Computed values

1. In3GaSb4 (space group Cm): DFT (LDA) computed band gap 0.00 eV
2. RuPdGe2 (ruthenium palladium germanide) (space group Pmn21), (010) face, 17.4 Å thick film: LAK work function 4.70 eV
3. wurtzite AgBr (space group P63mc), (11-20) face, 4.4 Å thick film: DFT (LDA) electron affinity 4.05 eV [expt.: AgBr (Fm-3m): electron affinity 3.5 eV (p-type)]
4. ordered InSe0.75S0.25 (space group Cm): PBE+D3(BJ) hole mass (harmonic mean over directions) 0.131 m_e
5. epsilon-Au3In, (100) face, 9.4 Å thick film: PW91 density of states within about 0.2 eV of the Fermi level 0.414 states/eV per atom
6. Ta-W-Co-Cu compound TaWCo3Cu (space group R3m), neutral Cu-on-W antisite (CuW), 24-atom supercell, elemental reference states: DFT (LDA) formation energy 0.08 eV
7. Li2NbBiO6 (lithium niobium bismuth oxide) (space group R3): DFT-PBE computed widest gap near the Fermi level 1.614 eV, computed gap between filled and empty levels 1.614 eV
8. alpha-SnO (space group P4/nmm), free-standing 2D crystal, 4-layer-thick film: PBE+D3 computed band gap 0.24 eV [expt.: SnO (P4/nmm): optical gap 4.2 eV (nanostructure, 1 layer, electron energy-loss onset)]
9. ordered Hg0.8Zn0.2S (space group R3m), (11-20) face, 8.3 Å thick film: r2SCAN+D3(BJ) (remark: doubtful: it includes the strain energy of another functional's geometry) surface energy 0.35 J/m²
10. In5GaTe3Se3, free-standing 2D crystal: revPBE (remark: doubtful) ionization potential 5.24 eV
11. TaSn3Se8 (tantalum tin selenide) (space group P2/m): DFT-PBEsol density of states within about 0.4 eV of the Fermi level 0.247 states/eV per atom
12. akimotoite (MgSiO3) (space group R-3): PBE0@PBE computed smallest direct gap 8.393 eV [expt.: MgSiO3 (enstatite, Pbca): band gap 8.8 eV (300 K, normal-incidence specular reflectance)]
13. CuGaI4 (copper gallium iodide) (space group I-4), neutral Ga monovacancy (VGa), periodic cell with 30 atoms: PBEsol+D3(BJ) net spin moment of the cell 1 μB, largest spin moment on one atom 0.203 μB
14. MoVS2Te2 (space group P3m1), neutral vanadium-on-Mo antisite, periodic cell with 24 atoms: PBE+D3(BJ) density of states within about 0.4 eV of the Fermi level 0.494 states/eV per atom, spin polarisation near the Fermi level -19.03 %, net spin moment of the cell 3.451 μB, largest spin moment on one atom 0.648 μB
15. rock-salt SiC, Al atom occupying a Si lattice site (AlSi), 3.7% Al-doped: GFN1-xTB (tight binding) density of states within about 0.4 eV of the Fermi level 0.102 states/eV per atom
16. cristobalite-type BPO4 (space group I-4), As substituting for P, 1 in 5: DFT-r2SCAN (remark: doubtful) substitution energy 4.15 eV
17. ZrSSe (space group Imma), (110) face, 10.7 Å thick film: SCAN ionization potential 6.02 eV
18. ordered Na0.5Li1.5S (space group Fd-3m), neutral interstitial F atom (F_i), periodic cell with 24 atoms: optB88-vdW net spin moment of the cell 0.997 μB, largest spin moment on one atom 0.150 μB
19. zinc-blende GaP, (110) face, 9.6 Å thick film: DFT-PBEsol electron affinity 4.46 eV [expt.: electron affinity 3.74 eV ((110) face, photoemission ionisation energy less the band gap)]
20. ordered In0.25Ga0.75S (space group P3m1), neutral Ga monovacancy (VGa) (site 1 of 3), periodic cell with 32 atoms: PBE+D3(BJ) mean outward shift of the defect site's first shell of neighbours 0.016 Å, largest shift of a host atom 0.810 Å
21. GeSiCSn (space group P3m1): DFT-r2SCAN density of states within about 0.2 eV of the Fermi level 0.041 states/eV per atom
22. TiSe (titanium selenide) (space group Pnma): DFT-PBEsol volume 16.9 Å³ per atom [expt.: volume 17.56 Å³/atom (diffraction)]
23. ordered Ta0.5Nb0.5 (space group Cmme), (010) face, 9.4 Å thick film: DFT-PBE surface energy 2.23 J/m²
24. ZnP2 (zinc phosphide) (space group P41212), (001) face, 9.2 Å thick film: HSE06@PBE ionization potential 5.51 eV
25. ZrSi2 (zirconium silicide) (space group Cmcm), neutral Si monovacancy (VSi) (next to 2 Si and 6 Zr), periodic cell with 30 atoms: DFT-PBEsol density of states within about 0.4 eV of the Fermi level 0.261 states/eV per atom
26. diamond-cubic Ge (space group Fd-3m): PET-OMAD-S (machine-learned potential) bulk modulus 63 GPa [expt.: bulk modulus 77 GPa (298 K)]
27. Ru-Co-Ni-Al compound Ru2CoNiAl4 (space group R-3m), neutral Ni monovacancy (VNi), 32-atom supercell, elemental reference states: DFT-PBEsol formation energy 2.21 eV
28. SnPbSi2Ge4 (space group I-4): DFT-r2SCAN computed band gap 0.17 eV
29. TlSbPF (space group R3m), Ge substituting for Sb, 1 in 7: DFT (LDA) (remark: doubtful) net spin moment of the cell 0.375 μB, largest spin moment on one atom 0.088 μB
30. ordered In0.5Ga0.5Se, neutral In-on-Ga antisite (InGa) in a sheet, periodic cell with 48 atoms: DFT-r2SCAN height between the outermost atoms 3.394 Å, mean outward shift of the defect site's first shell of neighbours 0.161 Å, largest shift of a host atom 0.210 Å
31. Cu-Ru compound CuRu3 (space group Pm-3m), (111) face, 6.5 Å thick film: DFT-PBE work function 5.00 eV
32. LaCuGe (lanthanum copper germanide) (space group P63/mmc), (11-20) face, 8.6 Å thick film: DFT-PBEsol work function 3.46 eV